Q: What does DFT (PBEsol) give for HfWSi2C4 in P3m1, trigonal (P3m1 ordering, 40% unlike pairs)?
A: The calculated band gap is 0.00 eV.

Q: What does DFT (LDA) give for Ga3Al5PAs7 in Pm, monoclinic (cell parameters taken from In3Al5PAs7)?
A: The calculated band gap is 0.57 eV.

Q: What does hybrid DFT (HSE06) give for PrSeCl in P4/nmm, tetragonal?
A: The calculated band gap is 1.43 eV.

Task: estimate the hybrid DFT (HSE06) result for Ba3SrPb2O8 in Amm2 (on the lattice of Ba3SrSn2O8).
Answer: calculated band gap 2.62 eV

Q: What does DD-r2SCANH give for KNbN2 in Fd-3m, cubic (cell parameters taken from KVN2)?
A: The calculated band gap is 3.57 eV.

Q: What does rSCAN give for BaFePtO6 in P-31c, trigonal (antiferromagnetic order between adjacent (0001) planes)?
A: The calculated band gap is 0.00 eV.

Q: What does DFT (r2SCAN) give for Ba2LiIn7 in P-4m2, tetragonal?
A: The calculated band gap is 0.00 eV.

Q: What does hybrid DFT (HSE06) give for La3Cu2Zn4 in C2/m, monoclinic (shear strain of +2.4% between the [100] and [010] directions)?
A: The calculated band gap is 0.00 eV.

Task: estimate the DFT (PBEsol) result for Ru3ZnSi2 in P4/mmm, tetragonal.
Answer: calculated band gap 0.00 eV

Q: What does GW (G0W0@r2SCAN) give for Cs2AgBiCl6 double perovskite in Fm-3m (-0.75% biaxial strain in the (001) plane)?
A: The calculated band gap is 3.45 eV.
In the lab, unstrained Cs2AgBiCl6 (cubic double perovskite, Fm-3m) shows a band gap of 2.77 eV (powder, optical absorption).

Q: What does hybrid DFT (HSE06) give for C10HgMn2O10 in P-1 (at 4.5 GPa)?
A: The calculated band gap is 3.84 eV.

Q: What does hybrid DFT (HSE06) give for Cs2LiYI6 in Fm-3m, cubic?
A: The calculated band gap is 4.06 eV.

Task: estimate the DFT (r2SCAN) result for Ca2W2N5 in C2/m, monoclinic (shear strain of +4.5% between the [010] and [001] directions).
Answer: calculated band gap 0.00 eV

Q: What does MS2 give for NiAs-type niobium monosulfide?
A: The calculated band gap is 0.00 eV.

Task: estimate the DFT (r2SCAN) result for Cr3Hf2Ta3C8 in P2/m (+4.5% uniaxial strain along [001], other dimensions held).
Answer: calculated band gap 0.00 eV

Q: What does DFT (r2SCAN) give for BeHgMgS3 in Imm2, orthorhombic?
A: The calculated band gap is 1.98 eV.

Q: What does hybrid DFT (HSE06) give for Cs4KCuO2Te in P4/mmm, tetragonal (cell parameters taken from Cs4KCuO2Se)?
A: The calculated band gap is 2.09 eV.

Task: estimate the HSE06+D3(BJ) result for C12H12Br4CuN2 in P-1, triclinic (at a pressure of 4 GPa).
Answer: calculated band gap 0.00 eV

Q: What does HSE12s give for InGa3PAs2Sb in P1, triclinic?
A: The calculated band gap is 0.98 eV.

Q: What does GW (G0W0@PBE) give for SnSi7 in I-42m?
A: The calculated band gap is 0.93 eV.

Task: estimate the DFT (PBEsol) result for cubic Pb2ScNbO6 in Fm-3m.
Answer: calculated band gap 2.53 eV
In experiments on Pb2ScNbO6 (alloy, Pm-3m), the band gap is 3.2 eV (optical absorption edge).

Task: estimate the hybrid DFT (HSE06) result for CoRu2Sb in Fm-3m, cubic.
Answer: calculated band gap 0.00 eV

Q: What does hybrid DFT (HSE06) give for X2-Sc2SiO5 in C2/c (-0.75% biaxial strain in the (001) plane)?
A: The calculated band gap is 6.47 eV.

Task: estimate the CAM-B3LYP result for magnesium orthosilicate (Mg2SiO4) in C2/m, monoclinic.
Answer: calculated band gap 9.55 eV
When Mg2SiO4 (forsterite, Pnma) is measured, the band gap is 8.4 eV (single crystal).

Q: What does EV93 give for LuCo2In in Pmma, orthorhombic?
A: The calculated band gap is 0.00 eV.

Task: estimate the DD-RSH-CAM result for Ca3Al3Ge2NbO14 in P321, trigonal (cell parameters taken from Ca3Al3Si2NbO14).
Answer: calculated band gap 7.42 eV

Task: estimate the rVV10 result for Zr3Ta5N8 in Amm2, orthorhombic (cell parameters taken from Ta5Nb3N8).
Answer: calculated band gap 0.00 eV

Q: What does PBEsol+D3(BJ) give for cubic potassium hexabromotellurate (uniaxial ε_[001] = -3%, ε⊥ = 0)?
A: The calculated band gap is 1.86 eV.
Experiment gives unstrained K2TeBr6 (P21/c) an optical gap of 2.17 eV (optical).

Q: What does GW (G0W0@r2SCAN) give for Pb4CdTe5 in P-6m2, hexagonal?
A: The calculated band gap is 0.61 eV.

Q: What does hybrid DFT (HSE06) give for B2SbAs in Cm, monoclinic (uniaxial ε_[100] = +3%, ε⊥ = 0)?
A: The calculated band gap is 1.17 eV.

Task: estimate the hybrid DFT (HSE06) result for VMoSi3C5 in P3m1.
Answer: calculated band gap 0.00 eV

Task: estimate the hybrid DFT (HSE06) result for Na2ZnSnCl6 in R3, rhombohedral (cell parameters taken from Na2CdSnCl6).
Answer: calculated band gap 3.65 eV